Computed values

Sr2Sc7Hf2In3C3O2 (P4mm)
functional: r²SCAN
K_0: 77 GPa

CdNiPd3O8 (R-3m)
functional: r²SCAN+U
K_0: 108 GPa

NaNiVO4 (Imma)
functional: r²SCAN
K_0: 137 GPa

In4SnTe4 (I-43m)
functional: r²SCAN+rVV10
K_0: 20 GPa

Pt5Ag (Pmmn)
functional: r²SCAN
K_0: 223 GPa

zinc-blende InAs (F-43m)
functional: r²SCAN
K_0: 57 GPa
measured: bulk modulus 58 GPa

Ba2WRe2O12 (P-1)
functional: r²SCAN
K_0: 20 GPa

CaCdZnAs2 (P3m1)
functional: r²SCAN
K_0: 59 GPa

Ti2RuBi (P4/nmm)
functional: r²SCAN
K_0: 41 GPa

Li16Zn8Al16Se37S2 (P1)
functional: r²SCAN
K_0: 40 GPa

zinc metagermanate ilmenite
functional: r²SCAN
K_0: 195 GPa

La2MoO6 (I41/acd)
functional: r²SCAN+U
K_0: 104 GPa

PbSnNb2S4 (P3m1)
functional: r²SCAN
K_0: 49 GPa

Nd2HfN3 (P-3m1)
functional: r²SCAN
K_0: 186 GPa

Ta5S2 (I4/mmm)
functional: r²SCAN+rVV10
K_0: 117 GPa

Co4Ge3As (Pm)
functional: r²SCAN
K_0: 156 GPa

BaSc2RuGe (P4/nmm)
functional: r²SCAN
K_0: 56 GPa

Sc2CSe (P63/mmc)
functional: r²SCAN
K_0: 123 GPa

LuBiO4 (P2/c)
functional: r²SCAN
K_0: 147 GPa

iron(III) tellurite (Pnma)
functional: r²SCAN
K_0: 70 GPa

La4ON (P4/nmm)
functional: r²SCAN
K_0: 55 GPa

V3ReFeSb (Amm2)
functional: r²SCAN
K_0: 130 GPa

LiGdCu8Sb6F48 (Fm-3m)
functional: r²SCAN
K_0: 44 GPa

Yb4Al2Sb2Se3 (R-3m)
functional: r²SCAN
K_0: 53 GPa

PbTeSe3 (R3c)
functional: r²SCAN+rVV10
K_0: 25 GPa

HfNi4P4 (P4/mmm)
functional: r²SCAN
K_0: 161 GPa

Li12Cu10Te11 (C2)
functional: r²SCAN+rVV10
K_0: 56 GPa

MgHf2ON2 (P4/nmm)
functional: r²SCAN
K_0: 240 GPa

Ni2Pt (I4/mmm)
functional: r²SCAN
K_0: 230 GPa

MgIn9 (R-3m)
functional: r²SCAN+rVV10
K_0: 46 GPa

indium oxychloride (R3m)
functional: r²SCAN+rVV10
K_0: 57 GPa

TaWMn2 (Fm-3m)
functional: GGA-PBEsol
K_0: 288 GPa